According to r2SCAN+rVV10, Pb3CdSe4 (Amm2) (at 3 GPa) has a calculated direct band gap of 0.892 eV. According to MACE-MPA-0 (machine-learned potential), TlLaIn2Cl6 (R3) (remark: without LO-TO splitting) has a highest-frequency Γ mode without LO–TO splitting of 227 1/cm. At the DFT-HSE06 level, Pt10FeNi (P2/m) (remark: not the ground state) shows a D(E) averaged from about 0.4 eV below to about 0.4 eV above E_F of 0.520 states/eV per atom, a DOS spin polarization near E_F of -13.06 % and a maximum atom-resolved spin moment of 3.852 Bohr magnetons. At the rev-vdW-DF2 level, ZrNbMo2S8 (P-6m2) shows a volume of 19.2 A^3/atom. At the SevenNet-l3i5 (machine-learned potential) level, Sr2HfBiO6 (R3) shows a lowest zone-centre optic mode frequency (negative when imaginary) of 70.49 1/cm. At the DFT-r2SCAN level, SnZn4Se5 (I4/mmm) (external pressure of 5 GPa) shows a D(E) averaged from about 0.2 eV below to about 0.2 eV above E_F of 0.180 states/eV per atom. At the rVV10 level, C6HF5O (Cc) (-1% uniaxial strain parallel to [100]) shows a volume of 11.0 A^3/atom. Measurements on unstrained C6HF5O (Cc) find a volume of 12.02 Å³/atom (292 K, diffraction). According to DFT-PBEsol, SbTe (Fm-3m) has a calculated VBM–CBM gap of 0.00 eV.